{"formula": "Zr-Ti-Ni compound ZrTi₂Ni₉", "sg": "R3̄m", "xc": "PET-OMAD-S (machine-learned potential)", "volume per atom [A^3/atom]": 11.7}
{"formula": "YHfN2", "sg": "R-3m", "xc": "DFT-PBEsol", "volume per atom [A^3/atom]": 12.6}
{"formula": "Pd-Cu compound PdCu₃", "sg": "P6₃/mmc", "xc": "r2SCAN+D3(BJ)", "volume per atom [A^3/atom]": 12.1, "observed": "PdCu3 (P4/mmm): volume = 12.50 Å³/atom (diffraction)"}
{"formula": "dititanium carbide", "sg": "Pnma", "xc": "r2SCAN+D3(BJ)-ATM", "volume per atom [A^3/atom]": 13.1}
{"formula": "Sr-Pt-Cd-Ga compound Sr₂PtCd₃Ga₄", "sg": "P4̄m2", "xc": "PET-MAD-S 1.6 (machine-learned potential)", "volume per atom [A^3/atom]": 22.4}
{"formula": "CdZn₂S₃ (cadmium zinc sulfide)", "sg": "P31m", "xc": "r2SCAN+D3(BJ)-ATM", "volume per atom [A^3/atom]": 21.2}
{"formula": "HfZr₂PtAuNiAl₃", "sg": "Imm2", "xc": "SevenNet-l3i5 (machine-learned potential)", "volume per atom [A^3/atom]": 17.7}
{"formula": "Co-Pt-Al compound Co₂PtAl₃", "sg": "P2/m", "xc": "PET-OMat-S (machine-learned potential)", "volume per atom [A^3/atom]": 12.7}